Computed values

Formula; Symmetry; System; Theory; Remark; Result; measured
radium dysprosium niobium oxide (Ra2DyNbO6); Fm-3m, cubic; -; r2SCAN; -; "density 8.56 g/cm^3; formation energy ΔE_cp relative to the most competing phases -76 meV per atom"; -
Hf-Pd compound HfPd; Cmcm, orthorhombic; (111) surface plane; r2SCAN; -; electron work function 4.09 eV; -
sodium lithium hydride (NaLi4H5); R-3m, rhombohedral; -; r2SCAN; -; calculated bandgap energy 4.13 eV; -
Y-Pd-Cd compound Y2Pd2Cd; P4/mbm, tetragonal; -; BEEF-vdW; -; net magnetization 0.00 μ_B/atom; -
potassium molybdate; Pna21, orthorhombic; -; r2SCAN; -; atomic volume 18.6 Å^3/atom; K2MoO4 (C2/m): volume = 18.21 Å³/atom (diffraction)
TaTc; Pm-3m; (100) surface; PBE; -; surface energy per unit area 3.11 J/m²; -
Th2Ge2As(112) surface; I4/mmm, tetragonal; -; r2SCAN+rVV10; -; surface energy per unit area 1.04 J/m²; -
rubidium lithium antimonide (RbLi2Sb); Fm-3m, cubic; -; r2SCAN+rVV10; -; enthalpy of formation -0.55 eV/atom; -
Y-Pb compound YPb2; Cmcm, orthorhombic; (130) surface plane; PBE; -; surface energy per unit area 0.70 J/m²; -
MgSiCl; P-3m1, trigonal; -; r2SCAN+rVV10; -; atomic volume 23.9 Å^3/atom; -
lanthanum iridium silicide (LaIrSi3); I4mm, tetragonal; (100) surface plane; r2SCAN; -; electron work function 4.02 eV; -
Cu3Zn-covered Cu(111) at P = 10000 Pa and T = 100 °C; -; -; PBE; counted from water less hydrogen; energy of O(ads) 1.06 eV; -